Calculated properties

Compound & Space group & System & experimental value & Method & Calculated energy band gap [eV] \\
\hline
EuZn₂Sn₂ intermetallic & P4/nmm & (100) surface plane, 4.5 Å thin film & - & HSE06 hybrid DFT & 0.00 \\
Hf2Co2In & P4/mbm & (100) surface, 10.6 Å film & - & r2SCAN meta-GGA & 0.00 \\
Sn₆AsTe₃S₂ & C2/m & (010) surface plane, 12.7 Å thin film & - & HSE06 hybrid DFT & 0.00 \\
Ti₄CN₂ & P1 & - & - & BEEF-vdW & 0.00 \\
nickel zinc germanide (Ni₄Zn₃Ge) & Fmmm & - & - & HSE06 hybrid DFT & 0.00 \\
MgSc₂Au₂ intermetallic & P4/mbm & (100) surface plane, 19.1 Å thin film & - & HSE06 hybrid DFT & 0.00 \\
AuIn₆Bi₂ intermetallic & P2/m & (110) surface plane, 7.6 Å thin film & - & r2SCAN+rVV10 & 0.00 \\
Cu₄Hg₂SiGeS₄Se₄ & P1 & - & - & HSE06 hybrid DFT & 0.99 \\
W₃Cr₂ intermetallic & P4/mmm & (001) surface plane, 7.6 Å thin film & - & HSEsol & 0.00 \\
lithium beryllium arsenide (LiBeAs) & P6₃mc & (11-20) surface plane, 7.7 Å thin film & - & HSE06 hybrid DFT & 1.51 \\
Ta₂Mo₃ intermetallic & P4/mmm & (110) surface plane, 6.7 Å thin film & - & r2SCAN meta-GGA & 0.00 \\
chalcopyrite copper aluminium diselenide & I-42d & - & band gap 2.67 eV (chalcopyrite) & HSE06 hybrid DFT & 2.35 \\
palladium oxide (Pd₅O₈) & F-43m & - & - & DFT (PBEsol) & 0.23 \\
CsNaPo & P4/nmm & (100) surface plane, 10.7 Å thin film & - & HSEsol & 1.99 \\
Nb₄B₂SnGe & P-6m2 & (11-20) surface plane, 6.5 Å thin film & - & HSE06 hybrid DFT & 0.00 \\
MnPdNiGa intermetallic & I-4m2 & (100) surface plane, 3.8 Å thin film & - & HISS & 0.00 \\
NiC₂N₂S₂ & C2/m & - & band gap 2.5 eV (powder, diffuse reflectance) & HSEsol & 2.55 \\
CoBr2 & P-3m1 & sheet, 4 layers & CoBr2 (P-3m1): band gap 3.0 eV (film, 1 layer, scanning tunnelling spectroscopy) & HSE06 hybrid DFT & 3.44 \\
Ni4Al & I4/m & (001) surface, 5.3 Å film & - & DFT-LDA & 0.00 \\
WS3 & Pm-3m & - & - & DFT (PBEsol) & 0.00 \\
Fe3CoNi & - & (11-20) film, about 7 Å thick, with Mn for the outermost Fe & - & DFT (PBEsol) & 0.00 \\
Sc8PdCu2 & C2/m & (110) surface, 8.9 Å film & - & r2SCAN meta-GGA & 0.00 \\
Fe7Ga3 & C2/m & (110) surface, 10.5 Å film & - & HSE06 hybrid DFT & 0.00 \\
Sr4BiBr5 & C2/m & - & - & HISS+SOC & 1.83 \\